Computed values

1. InAlBP3 (Cm), +1.2% uniaxial strain parallel to [010]: HSE06 theoretical Eg (direct) 1.453 eV
2. PbSnSSe (R3m): N12 V/N 26.6 Å3/atom
3. YScIn2N4 (C2/m), -2.4% biaxial strain parallel to (001): PBEsol theoretical energy band gap 1.96 eV
4. LaAuO3 (P21/m): r2SCAN static εr 12.0
5. W3N (P6322): MACE-MPA-0 (machine-learned potential) lowest optical phonon frequency at Γ (imaginary shown as negative) 29.59 cm^-1
6. Au3In4 (Cmmm): PET-OMAD-S (machine-learned potential) (remark: doubtful: it relaxed to a cell whose proportions differ from the given one's by over 8%) lowest optical phonon frequency at Γ (imaginary shown as negative) 26.75 cm^-1
7. La3SnO (Pm-3m): HLE17 electronic density of states near the Fermi level (within about 0.2 eV) 2.200 states/eV per atom
8. Sr2GeN2F2 (P-3m1): r2SCAN CBM effective mass 0.68 m0
9. Pb3InO (Pm-3m): HSE06 lowest optical phonon frequency at Γ (imaginary shown as negative) -83.95 cm^-1
10. Ga5Si (P-62m): r2SCAN electronic density of states near the Fermi level (within about 0.2 eV) 0.397 states/eV per atom, direction-averaged ωp 12.56 eV, ħω_p,ab 12.61 eV, Drude plasma frequency for light polarized along c 12.47 eV, ρ × λ (directional average) 5.128 10⁻¹⁶ Ω m², ρλ perpendicular to the c-axis 5.099 10⁻¹⁶ Ω m²
11. Mg3HgSe4 (P-43m), +0.8% biaxial strain parallel to (111): PET-MAD-S 1.6 (machine-learned potential) V/N 27.4 Å3/atom
12. Cd8S6SeTe (R3m), +1% uniaxial strain parallel to [0001]: Stillinger-Weber (force field) V/N 26.3 Å3/atom
13. HfMoSe3Te (P3m1): rVV10 (remark: without LO-TO splitting) ω_max(Γ) 279 cm^-1
14. Sc3CoNiZn (I4/mmm): LDA electronic density of states near the Fermi level (within about 0.4 eV) 0.688 states/eV per atom
15. BaSrAuP (F-43m): PBEsol (remark: without LO-TO splitting) ω_max(Γ) 152 cm^-1
16. TaZrMo4 (F-43m), cell parameters taken from HfZrMo4: r2SCAN lowest optical phonon frequency at Γ (imaginary shown as negative) 123.0 cm^-1
17. CuPt-ordered InAlP2 (R3m), -2% biaxial strain parallel to (0001): GFN1-xTB (tight binding) (remark: without LO-TO splitting) ω_max(Γ) 381 cm^-1
18. TiWRu4Al2 (P4/mmm): AM05 electronic density of states near the Fermi level (within about 0.2 eV) 0.100 states/eV per atom
19. Ta2RuNi (P4/mmm): LDA lowest optical phonon frequency at Γ (imaginary shown as negative) 97.07 cm^-1
20. hexagonal zinc telluride (P63mc), shear strain of +1.12% between the [1-100] and [11-20] directions: r2SCAN average lattice thermal conductivity at room temperature 15.83 W/(m K), κph(300 K) perpendicular to the c axis 16.05 W/(m K), c-axis κ_lat at room temperature 15.38 W/(m K), average lattice thermal conductivity of the isotopically pure crystal at room temperature 16.42 W/(m K); vs observed: unstrained ZnTe (F-43m): thermal conductivity = 0.18 W/(cm K) (300 K, lattice part), thermal conductivity = 18 W/(m K) (300 K); unstrained ZnTe (cubic, F-43m): thermal conductivity = 0.18 W/(cm K) (300 K)
21. BiSbAlS4Br (Cm), -2.4% biaxial strain parallel to (001): LDA strain energy 7.930 meV/atom, avg. in-plane stress (+ = tension) -2.336 GPa
22. NaIrTe2 (P-3m1): HSE06 lowest optical phonon frequency at Γ (imaginary shown as negative) 108.2 cm^-1
23. NbPt2 (Immm), shear strain of +1.5% between the [100] and [001] directions: PBEsol electronic density of states near the Fermi level (within about 0.2 eV) 0.532 states/eV per atom, average Fermi velocity 6.270 10⁵ m/s, strain energy 0.897 meV/atom, tangential stress 1.242 GPa
24. Ca2PtAu5Al4 (Cmmm): r2SCAN maximum phonon frequency at Γ (simulation cell) 356.1 cm^-1